Computed values

AlBN2 (space group P-4m2), at 7.5 GPa
functional: DFT (r2SCAN)
lattice constant a: 2.772 Å
lattice constant c: 8.140 Å
density: 3.494 g/cm³
mean distance to the nearest neighbour: 1.698 Å
shortest distance from Al to its first shell of neighbours: 1.814 Å
longest distance from Al to its first shell of neighbours: 1.822 Å

GaSb3Se4Te2 (space group No. 160), -0.8% biaxial strain in the (0001) plane
functional: r²SCAN+rVV10
lattice constant a: 4.008 Å
lattice constant c: 58.71 Å
density: 6.136 g/cm³
mean distance to the nearest neighbour: 2.797 Å
shortest distance from Se to its first shell of neighbours: 2.588 Å
longest distance from Se to its first shell of neighbours: 2.788 Å

BaPtIn3 (space group No. 107)
functional: DFT (r2SCAN)
lattice constant a: 4.820 Å
lattice constant c: 11.64 Å
density: 8.311 g/cm³
mean distance to the nearest neighbour: 2.878 Å

Rb2CdF2Cl2 (space group I4/mmm), at 1.5 GPa
functional: DFT (r2SCAN)
lattice constant a: 4.531 Å
lattice constant c: 15.48 Å
density: 4.099 g/cm³
mean distance to the nearest neighbour: 2.554 Å
shortest distance from Cd to its first shell of neighbours: 2.265 Å
longest distance from Cd to its first shell of neighbours: 2.550 Å

Cd3ZnS4 (space group No. 215), at 6 GPa
functional: DFT (r2SCAN)
lattice constant a: 5.610 Å
density: 4.994 g/cm³
mean distance to the nearest neighbour: 2.361 Å
shortest distance from Zn to its first shell of neighbours: 2.291 Å
longest distance from Zn to its first shell of neighbours: 2.291 Å
change in volume: -7.457 %

Ga2Al2As3Sb (space group No. 35)
functional: DFT (r2SCAN)
lattice constant a: 8.197 Å
lattice constant b: 8.207 Å
lattice constant c: 5.792 Å
density: 4.601 g/cm³
mean distance to the nearest neighbour: 2.494 Å

L12 Ni3Ge (space group No. 221), -0.8% uniaxial strain along [111]
functional: DFT (r2SCAN)
lattice constant a: 3.528 Å
density: 9.403 g/cm³
mean distance to the nearest neighbour: 2.486 Å
shortest distance from Ge to its first shell of neighbours: 2.486 Å
longest distance from Ge to its first shell of neighbours: 2.503 Å
mean transverse strain: 0.217 %
lab value: unstrained Ni3Ge (L1_2, Pm-3m): a = 3.56 Å

CsRb3K2As2 (space group P3m1)
functional: DFT (r2SCAN)
lattice constant a: 5.902 Å
lattice constant c: 11.05 Å
density: 3.075 g/cm³
mean distance to the nearest neighbour: 3.527 Å
shortest distance from As to its first shell of neighbours: 3.407 Å
longest distance from As to its first shell of neighbours: 3.887 Å

In3Ga5Se5S3 (space group P3m1), +1.5% biaxial strain in the (0001) plane
functional: r²SCAN+D3(BJ)
lattice constant a: 3.848 Å
lattice constant c: 32.04 Å
density: 4.786 g/cm³
mean distance to the nearest neighbour: 2.489 Å
shortest distance from Se to its first shell of neighbours: 2.483 Å
longest distance from Se to its first shell of neighbours: 2.603 Å

Fe2Zn2OTe3 (space group No. 21)
functional: DFT-PBEsol
lattice constant a: 5.314 Å
lattice constant b: 5.330 Å
lattice constant c: 11.92 Å
density: 6.308 g/cm³
mean distance to the nearest neighbour: 2.324 Å

Ca2Rh3Ni (space group R-3m), -2% uniaxial strain along [1-100]
functional: DFT (r2SCAN)
lattice constant a: 5.241 Å
lattice constant c: 12.53 Å
density: 7.379 g/cm³
mean distance to the nearest neighbour: 2.722 Å
shortest distance from Rh to its first shell of neighbours: 2.578 Å
longest distance from Rh to its first shell of neighbours: 2.677 Å

NiO2F2 (space group No. 2), +2.4% uniaxial strain along [010]
functional: r²SCAN+rVV10
remark: doubtful
lattice constant a: 4.702 Å

InSn (space group No. 11)
functional: DFT-PBEsol
lattice constant a: 3.479 Å
lattice constant b: 4.452 Å
lattice constant c: 6.742 Å
density: 7.436 g/cm³
mean distance to the nearest neighbour: 3.236 Å
β of the conventional cell: 92.71 °

Heusler TiRu2Sn (space group No. 225)
functional: DFT (r2SCAN)
lattice constant a: 6.252 Å
density: 10.02 g/cm³
mean distance to the nearest neighbour: 2.707 Å

Nb2Co3Cu (space group No. 166)
functional: DFT-PBEsol
lattice constant a: 4.770 Å
lattice constant c: 11.41 Å
density: 9.444 g/cm³
mean distance to the nearest neighbour: 2.478 Å

LiNbO3-type ZnSnO3 (space group R3c), +3% biaxial strain in the (11-20) plane
functional: DFT (r2SCAN)
lattice constant a: 5.357 Å
lattice constant c: 14.44 Å
density: 6.632 g/cm³
mean distance to the nearest neighbour: 2.011 Å
shortest distance from Sn to its first shell of neighbours: 2.039 Å
longest distance from Sn to its first shell of neighbours: 2.150 Å
lab value: unstrained ZnSnO3 (R3c): a = 5.262, c = 14.003 Å (powder)